DFT results

With LAK, we obtain for GaInP3Sb [No. 156] a density of states within about 0.2 eV of the Fermi energy of 0.132 states/eV per atom.

Calculations on Ba [No. 229] (+2.4% uniaxial deformation along [111], cell otherwise fixed) with optB86b-vdW yield a density of states within about 0.2 eV of the Fermi energy of 1.248 states/eV per atom, a mean Fermi velocity ⟨vF⟩ of 3.906 10⁵ m/s, an energy relative to the unstrained structure of 2.194 meV per atom and a longitudinal stress in uniaxial tension (+) or compression (−) of 0.552 GPa.

Calculations on B2 MoW [No. 221] with MS2 yield a density of states within about 0.2 eV of the Fermi energy of 0.493 states/eV per atom and a mean Fermi velocity ⟨vF⟩ of 6.461 10⁵ m/s.

With DFT-LDA, we obtain for CVW [No. 119] a density of states within about 0.2 eV of the Fermi energy of 0.651 states/eV per atom.

In the lab, unstrained Si2Ti (Fddd) shows a plasma energy of 4.2 eV (optical). Calculations on C54 Si2Ti [No. 70] (ε_biax = -2% in the (001) plane) with r2SCAN meta-GGA yield a density of states within about 0.2 eV of the Fermi energy of 0.340 states/eV per atom, a direction-averaged ωp of 5.406 eV, a direction-averaged resistivity scaling figure of merit (ρ0λ) of 11.84 10⁻¹⁶ Ω m², an energy relative to the unstrained structure of 12.99 meV per atom and an average in-plane stress (σxx + σyy)/2 (tensile > 0) of -7.764 GPa.

Calculations on CsCl-type AlRh (6 GPa) with DFT-LDA yield a density of states within about 0.2 eV of the Fermi energy of 0.252 states/eV per atom, a mean Fermi velocity ⟨vF⟩ of 5.378 10⁵ m/s, a VRH shear modulus G of 114.0 GPa, an isotropic Young's modulus in the Voigt–Reuss–Hill (VRH) scheme of 297.3 GPa, an elastic stiffness constant C11 of 370.3 GPa and an elastic stiffness constant C12 of 195.2 GPa.

Calculations on HfZrTiN3 [I4mm] with DFT-LDA yield a density of states within about 0.2 eV of the Fermi energy of 0.347 states/eV per atom.

Calculations on HfPdRuSi2 [No. 119] (same cell size and shape as HfRuNiSi2) with DFT (PBEsol) yield a density of states within about 0.2 eV of the Fermi energy of 0.354 states/eV per atom.

Calculations on NaZnGe [P4/nmm] with optB88-vdW (remark: doubtful) yield a density of states within about 0.2 eV of the Fermi energy of 0.292 states/eV per atom.

Calculations on YRh2Si2 [I4/mmm] with DFT (PBE) yield a density of states within about 0.2 eV of the Fermi energy of 0.424 states/eV per atom.

With WC, we obtain for ScCu2Si2 [I4/mmm] a density of states within about 0.2 eV of the Fermi energy of 0.228 states/eV per atom.

Calculations on rock-salt LaP (4 GPa) with DFT (PBEsol) yield a density of states within about 0.2 eV of the Fermi energy of 0.147 states/eV per atom, a VRH shear modulus G of 49.14 GPa, an isotropic Young's modulus in the Voigt–Reuss–Hill (VRH) scheme of 125.4 GPa, an elastic stiffness constant C11 of 218.7 GPa, an elastic stiffness constant C12 of 30.31 GPa and an elastic stiffness constant C44 of 30.79 GPa.

Calculations on Al3Cu2 [No. 164] with r2SCAN meta-GGA yield a density of states within about 0.2 eV of the Fermi energy of 0.214 states/eV per atom, a direction-averaged ωp of 6.188 eV, an ab-plane unscreened plasma frequency of 6.380 eV, a c-axis Drude plasma frequency of 5.787 eV, a direction-averaged resistivity scaling figure of merit (ρ0λ) of 13.97 10⁻¹⁶ Ω m² and an in-plane ρλ product of 13.35 10⁻¹⁶ Ω m².

Calculations on niccolite (AsNi) (ε_biax = +2% in the (11-20) plane) with r2SCAN meta-GGA yield a density of states within about 0.2 eV of the Fermi energy of 0.466 states/eV per atom, a mean Fermi velocity ⟨vF⟩ of 6.517 10⁵ m/s, a direction-averaged ωp of 6.568 eV and a direction-averaged resistivity scaling figure of merit (ρ0λ) of 8.665 10⁻¹⁶ Ω m².

Calculations on fluorite-type Al2Pt with rSCAN yield a density of states within about 0.2 eV of the Fermi energy of 0.374 states/eV per atom and a mean Fermi velocity ⟨vF⟩ of 10.53 10⁵ m/s.

In experiments on Ir (Fm-3m), the product of resistivity and mean free path is 3.8 10⁻¹⁶ Ω m² (film, 295 K, by Fuchs' model, Fuchs-Sondheimer fit of resistivity against thickness). Calculations on fcc Ir [Fm-3m] with DFT (PBE) yield a density of states within about 0.2 eV of the Fermi energy of 0.958 states/eV per atom, a mean Fermi velocity ⟨vF⟩ of 7.651 10⁵ m/s, a direction-averaged ωp of 10.50 eV and a direction-averaged resistivity scaling figure of merit (ρ0λ) of 3.712 10⁻¹⁶ Ω m².